Calculated properties

At the DFT (PBEsol) level, ZrIrZnIn (F-43m) (under uniaxial strain of +1% in the [110] direction) (remark: without LO-TO splitting) shows a maximum zone-center phonon frequency (no LO-TO splitting) of 197 1/cm.
At the r2SCAN+D3(BJ) level, Cu2MoBr6 (R-3) (+2.4% (0001) biaxial strain, out-of-plane dimension fixed) (remark: without LO-TO splitting) shows a maximum zone-center phonon frequency (no LO-TO splitting) of 218 1/cm.
At the DFT (r2SCAN) level, Ba5Sb2OS (P4/mmm) (remark: without LO-TO splitting) shows a maximum zone-center phonon frequency (no LO-TO splitting) of 258 1/cm.
According to DFT (PBEsol), Pt3RhCu2Al6 (I4mm) (remark: without LO-TO splitting) has a maximum zone-center phonon frequency (no LO-TO splitting) of 342 1/cm.
According to PET-OMAD-S (machine-learned potential), alpha-B (R-3m) (under an applied pressure of 7.5 GPa) (remark: without LO-TO splitting) has a maximum zone-center phonon frequency (no LO-TO splitting) of 1188 1/cm.
At the DFT (PBEsol) level, Ba3CaSe4 (P4/mmm) (under uniaxial strain of -3% in the [110] direction) (remark: without LO-TO splitting) shows a maximum zone-center phonon frequency (no LO-TO splitting) of 185 1/cm.
According to GFN1-xTB (tight binding), laitakarite (Bi4Se3) (-4.5% [1-100] uniaxial strain, lateral dimensions fixed) (remark: without LO-TO splitting) has a maximum zone-center phonon frequency (no LO-TO splitting) of 200 1/cm.
According to MACE-MPA-0 (machine-learned potential), Ta3C2S (P6_3/mmc) (remark: without LO-TO splitting) has a maximum zone-center phonon frequency (no LO-TO splitting) of 555 1/cm.
According to DFT (LDA), BeC2 (P42/mnm) (remark: without LO-TO splitting) has a maximum zone-center phonon frequency (no LO-TO splitting) of 1973 1/cm.
According to vdW-DF2, Cr3MnSn2 (P4mm) (remark: without LO-TO splitting) has a maximum zone-center phonon frequency (no LO-TO splitting) of 286 1/cm.
According to DFT (PBEsol), GaAl3P2Bi2 (R3m) (+1.5% (0001) biaxial strain) (remark: without LO-TO splitting) has a maximum zone-center phonon frequency (no LO-TO splitting) of 413 1/cm.
At the hybrid DFT (HSE06) level, CrB4 (Immm) (+0.8% (001) biaxial strain) (remark: without LO-TO splitting) shows a maximum zone-center phonon frequency (no LO-TO splitting) of 993 1/cm.
According to MACE-MPA-0 (machine-learned potential), Al5Ge (Cmmm) (remark: without LO-TO splitting) has a maximum zone-center phonon frequency (no LO-TO splitting) of 245 1/cm.
According to MACE-MPA-0 (machine-learned potential), InGa3P3Sb (Pm) (shear strain of +6.75% between the [010] and [100] directions) (remark: without LO-TO splitting) has a maximum zone-center phonon frequency (no LO-TO splitting) of 327 1/cm.
According to hybrid DFT (HSE06), Ni3ZnC (Pm-3m) (+0.8% (001) biaxial strain) (remark: without LO-TO splitting) has a maximum zone-center phonon frequency (no LO-TO splitting) of 576 1/cm.
At the DFT (PBEsol) level, TaPd2 (I4/mmm) (remark: without LO-TO splitting) shows a maximum zone-center phonon frequency (no LO-TO splitting) of 218 1/cm.
At the r2SCAN+D3(BJ)-ATM level, BaSbBiO6 (P312) (remark: without LO-TO splitting) shows a maximum zone-center phonon frequency (no LO-TO splitting) of 643 1/cm.
According to PET-MAD-S 1.6 (machine-learned potential), HfTeH2 (R3m) (remark: without LO-TO splitting) has a maximum zone-center phonon frequency (no LO-TO splitting) of 1259 1/cm.
At the hybrid DFT (HSE06) level, Ca3Ga3Ge2SbO14 (P321) (remark: without LO-TO splitting) shows a maximum zone-center phonon frequency (no LO-TO splitting) of 844 1/cm.
At the r2SCAN+D3(BJ)-ATM level, Mg2SiO4 (I-42d) (at 3 GPa) (remark: without LO-TO splitting) shows a maximum zone-center phonon frequency (no LO-TO splitting) of 975 1/cm. Measurements on Mg2SiO4 (Fd-3m) at ambient pressure find a highest zone-centre phonon of 834 cm⁻¹ (Raman).
At the DFT (PBEsol) level, Hf4WCr (P4/mmm) (remark: without LO-TO splitting) shows a maximum zone-center phonon frequency (no LO-TO splitting) of 163 1/cm.
At the HISS level, W3B2 (P4/mbm) (remark: without LO-TO splitting) shows a maximum zone-center phonon frequency (no LO-TO splitting) of 627 1/cm.
At the hybrid DFT (HSE06) level, SiGeO4 (P1) (remark: without LO-TO splitting) shows a maximum zone-center phonon frequency (no LO-TO splitting) of 1130 1/cm.
According to DFT (r2SCAN), BaAu2SnTe4 (I222) (remark: without LO-TO splitting) has a maximum zone-center phonon frequency (no LO-TO splitting) of 184 1/cm.
At the MACE-MPA-0 (machine-learned potential) level, Sc2GeC (P6_3/mmc) (remark: without LO-TO splitting) shows a maximum zone-center phonon frequency (no LO-TO splitting) of 473 1/cm.
At the HSEsol level, CdAlSiN3 (P21) (-1.5% biaxial strain in the (100) plane) (remark: without LO-TO splitting) shows a maximum zone-center phonon frequency (no LO-TO splitting) of 947 1/cm.
According to DFT (PBEsol), TiIrGa5 (P4/mmm) (remark: without LO-TO splitting) has a maximum zone-center phonon frequency (no LO-TO splitting) of 255 1/cm.
According to PET-OMat-S (machine-learned potential), MgTlAsCl6 (P312) (remark: without LO-TO splitting) has a maximum zone-center phonon frequency (no LO-TO splitting) of 292 1/cm.
At the DFT (PBEsol) level, AuPdSn (F-43m) (remark: without LO-TO splitting) shows a maximum zone-center phonon frequency (no LO-TO splitting) of 165 1/cm.
At the DFT (LDA) level, CoN (F-43m) (-4.5% uniaxial strain along [110]) (remark: without LO-TO splitting) shows a maximum zone-center phonon frequency (no LO-TO splitting) of 681 1/cm.
According to DFT (PBEsol), Rb2AgInI4 (P2/m) (remark: without LO-TO splitting) has a maximum zone-center phonon frequency (no LO-TO splitting) of 100 1/cm.
According to DFT (r2SCAN), RbK2H2F (I4/mmm) (+0.75% (001) biaxial strain) (remark: without LO-TO splitting) has a maximum zone-center phonon frequency (no LO-TO splitting) of 765 1/cm.